crystal, space group, case, observed, functional, V/N [Å³ per atom]
HfTa2C2Si, No. 164, at 10 GPa, -, r2SCAN meta-GGA, 12.9
InB2N2Sb, Cm, at 3 GPa, -, GGA-PBEsol, 14.4
Nb-W-Mo compound NbW2Mo, No. 6, -, -, GGA-PBEsol, 16.0
wurtzite GaAs, -, -, GaAs (F-43m): volume = 22.59 Å³/atom (diffraction), RPBE+D3, 23.6
gallium aluminum nitride GaAlN2, No. 123, -0.8% biaxial strain in the (001) plane, -, GGA-PBEsol, 8.8
lead titanium tin oxide Pb2TiSnO6, No. 107, at 6 GPa, -, PET-OMat-S (machine-learned potential), 12.9
scandium indium gallium nitride Sc3InGa2N6, No. 8, -0.75% biaxial strain in the (001) plane, -, GGA-PBEsol, 10.7
GeSi2C2Sn, No. 8, -3% uniaxial strain along [001], -, GGA-PBEsol, 14.9
tungsten molybdenum nitride WMo2N3, No. 194, -, -, PET-MAD-S 1.6 (machine-learned potential), 10.0
ZrTaSi2, R-3m, -, -, SCAN, 18.0
CaF2-type CoSi2, -, -, volume = 12.87 Å³/atom (diffraction), SevenNet-l3i5 (machine-learned potential), 12.9
Cd-Sn compound Cd7Sn, No. 123, -, -, GGA-PBEsol, 21.8
CdI2-type PtO2, -, -, -, PBE+D3(BJ), 11.8
barium indium antimonide BaInSb, No. 109, -, -, GGA-PBEsol, 34.9
La-Au-Mg-Sn compound La2Au2MgSn, No. 156, -, -, r2SCAN meta-GGA, 26.6
indium aluminum phosphide InAlP2, No. 115, -1% biaxial strain in the (001) plane, -, GGA-PBE, 23.2